When unstrained K2PtBr6 (Fm-3m) is measured, the volume is 30.80 Å³/atom (diffraction). PET-OMAD-S (machine-learned potential) gives potassium platinum bromide (K₂PtBr₆) in P4/mnc, no. 128 (ε_biax = +0.75% in the (001) plane) a V/N of 30.0 A^3/atom.
rVV10 predicts that C4H5N3O5 in P-1 (-1.5% biaxial strain in the (001) plane) has a strain energy per atom of 0.578 meV atom⁻¹ and an average in-plane normal stress (+ tensile, − compressive) of -0.628 GPa.
MACE-MPA-0 (machine-learned potential) predicts that intermetallic TiNi₅Cu₂ in I4/mmm, no. 139 (ε_biax = +1.6% in the (001) plane) has a V/N of 11.8 A^3/atom.
PET-MAD-S 1.6+D3(BJ) (machine-learned potential) predicts that Rb2Na3Br5 in C2/m has an enthalpy of formation of -2.03 eV per atom.
PET-OMat-S (machine-learned potential) predicts that In₂GeTe in I4̄2d, no. 122 has a Voigt–Reuss–Hill shear modulus of 18.59 GPa, a Hill Young's modulus E_H of 47.27 GPa, an elastic modulus C11 of 49.57 GPa, an elastic modulus C12 of 27.22 GPa, an elastic modulus C13 of 25.93 GPa and an elastic modulus C33 of 52.75 GPa.
MS1 gives bismuth iridium oxide (Bi₂Ir₂O₇) in Fd3̄m, no. 227 a power reflection coefficient at 589 nm of 12.89 %, a refractive index at 589 nm of 2.019, an extinction coefficient k at 589 nm of 0.395, a refractive index at 193 nm of 1.724 and an extinction coefficient k at 193 nm of 1.808.
LDA predicts that SrAl2S4 in I422 has a V/N of 22.0 A^3/atom.
r²SCAN0 predicts that CI3F in Pnma (at 3 GPa) has a calculated smallest direct gap of 3.528 eV.